First-principles data

hybrid DFT (HSE06) run on FeB₂ (Pnma) finished: computed minimum direct energy gap = 1.40 eV
RPA, on RPBE's structures run on MgPd6Sn (P4/mmm), (201) surface, sites: 1 finished: RPA adsorption energy of C = 2.12 eV
DFT (r2SCAN) run on Ba2NdBiO6 (C2/m) finished: density ρ = 7.19 g/cm^3, E_hull (compound itself excluded from the hull) = -70 meV/atom
r2SCAN+rVV10 run on SrB₂S₄ (R-3) finished: density ρ = 2.57 g/cm^3, E_hull (compound itself excluded from the hull) = 32 meV/atom, E_coh per atom = 4.92 eV per atom
hybrid DFT (HSE06) run on AgInTe₂ (P-4m2) finished: computed minimum direct energy gap = 0.69 eV; vs measured: AgInTe2 (I-42d): smallest direct gap 1.12 eV (300 K, absorption)
DFT (r2SCAN) run on Cr₃N₂ (R-3c) finished: shear modulus G = 116 GPa, tensile modulus = 288 GPa
RPBE run on Dy₅SiS₅ (010) surface (C2/m) finished: RPBE adsorption energy of N = -0.14 eV
DFT (r2SCAN) run on SnB₂O₃F₂ (P31m) finished: computed bandgap energy = 4.98 eV; vs measured: band gap 5.1 eV (powder, UV-vis reflectance)
DFT (PBEsol) run on O'3-NaNiO₂ finished: density ρ = 4.82 g/cm^3, E_hull (compound itself excluded from the hull) = 13 meV/atom; vs measured: density 4.72 g/cm³ (monoclinic low-temperature form)
r2SCAN+rVV10 run on Hf₂CoIn (Fm-3m) finished: density ρ = 11.85 g/cm^3, E_hull (compound itself excluded from the hull) = 172 meV/atom, E_coh per atom = 5.44 eV per atom, electronic density of states at the Fermi level N(E_F) = 0.10 per eV per atom
DFT (r2SCAN) run on Ruddlesden-Popper Sr2TiO4 (I4/mmm) finished: shear modulus G = 82 GPa, tensile modulus = 207 GPa
the study of a defect (r2SCAN+rVV10, against HSE06's band edges) run on SnGeTe₂ (Pm), interstitial Zn finished: E_f(defect) at E_F = (E_V + E_C)/2 for the most favorable chemical potentials = 1.77 eV, interstitial E_f at E_F = E_g/2 (elemental chemical potential) = 0.84 eV
DFT (r2SCAN) run on Tl₄Au₆Se₅ (P-62c) finished: net magnetic moment μ = 0.00 μB/atom
DFT (r2SCAN) run on Y₆Al₃O (Cmc2₁) finished: compression modulus = 59 GPa
DFT (r2SCAN) run on Gd3Ni6Al2 (Im-3m) finished: computed bandgap energy = 0.00 eV
DFT (r2SCAN) run on Cu₂Au (01-11) surface (P-3m1) finished: surface formation energy = 0.99 J/m²